{"formula": "CdPb3Se4", "sg": "I4/mmm, tetragonal", "xc": "MACE-MPA-0 (machine-learned potential)", "E_f [eV atom⁻¹]": -0.54}
{"formula": "lithium metagermanate", "sg": "Cmc21, orthorhombic", "experiment": "volume 10.66 Å³/atom (diffraction)", "xc": "GGA-PBEsol", "volume [Å³/atom]": 10.6}
{"formula": "MgSb2", "sg": "Cmce, orthorhombic", "xc": "GGA-PBEsol", "remark": "doubtful", "electronic DOS in a window of about ±0.4 eV centered on the Fermi energy [states/eV per atom]": 0.177}
{"formula": "C2H8N6NiS2", "sg": "P21/c, monoclinic", "case": "under 4 GPa pressure", "experiment": "C2H8N6NiS2 (P21/c) at ambient pressure: volume 10.35 Å³/atom (293 K, diffraction)", "xc": "r²SCAN+rVV10", "volume [Å³/atom]": 8.5}
{"formula": "Rh4MnNb5", "sg": "P4/mmm, tetragonal", "xc": "GGA-PBEsol", "remark": "without LO-TO splitting", "highest Γ-point phonon frequency [cm-1]": 243}
{"formula": "CuFeSbAsO6", "sg": "R3, rhombohedral", "xc": "r²SCAN-L", "remark": "doubtful: it includes the strain energy of another functional's geometry", "E_f [eV atom⁻¹]": -1.08}
{"formula": "Cr2FeScO6", "sg": "R3, rhombohedral", "xc": "GGA-PBEsol", "remark": "not the ground state", "magnetization M [μB/atom]": 1.03}
{"formula": "Ni5Co4Cu3", "sg": "Pmm2, orthorhombic", "case": "under 10 GPa pressure", "xc": "GGA-PBEsol", "electronic DOS in a window of about ±0.4 eV centered on the Fermi energy [states/eV per atom]": 1.276, "spin polarization near the Fermi level [%]": -61.01, "maximum local spin moment [μ_B]": 1.642}
{"formula": "B6As5Sb", "sg": "Pm, monoclinic", "xc": "GFN1-xTB (tight binding)", "lowest zone-centre optic mode frequency (negative when imaginary) [cm-1]": 92.32}
{"formula": "Co2Ag3Al3", "sg": "P4/mmm", "xc": "PET-OMat-S (machine-learned potential)", "volume [Å³/atom]": 14.6}
{"formula": "HfPtS4", "sg": "P1", "xc": "PET-OMAD-S (machine-learned potential)", "remark": "doubtful: it includes the strain energy of another functional's geometry", "E_f [eV atom⁻¹]": -0.93}
{"formula": "InCs3F6", "sg": "I4/mmm, tetragonal", "xc": "SevenNet-l3i5+D3(BJ) (machine-learned potential)", "remark": "without LO-TO splitting", "highest Γ-point phonon frequency [cm-1]": 476}
{"formula": "B2 ruthenium aluminide", "case": "(110) in-plane biaxial strain of +0.8%", "experiment": "unstrained RuAl (B2, Pm-3m): density 7.95 g/cm³", "xc": "r²SCAN", "density ρ [g/cm3]": 7.934, "average nearest-neighbour interatomic distance [Å]": 2.580, "smallest first-neighbour distance of ruthenium [Å]": 2.580, "largest Ru–ligand distance in the first coordination shell [Å]": 2.603, "perpendicular strain ε_⊥ along the (110) normal [%]": -0.547}
{"formula": "argon", "sg": "Fm-3m, cubic", "case": "under 4.5 GPa pressure", "experiment": "Ar (solid, Fm-3m) at ambient pressure: electron mass 0.5 m_e (from Wannier series of Xe impurity, impurity exciton spectra)", "xc": "DFT-LDA", "electron effective mass [m_0]": 0.47}
{"formula": "indium(III) oxide", "sg": "Cmc21, orthorhombic", "case": "(001) in-plane biaxial strain of +3%", "experiment": "In2O3 (Ia-3): optical gap 3.75 eV (direct, undoped)", "xc": "HSE", "theoretical bandgap energy [eV]": 2.53}
{"formula": "C6H18I2N2Pd", "sg": "C2/m, monoclinic", "xc": "HSE12s", "theoretical minimum vertical band gap [eV]": 3.025}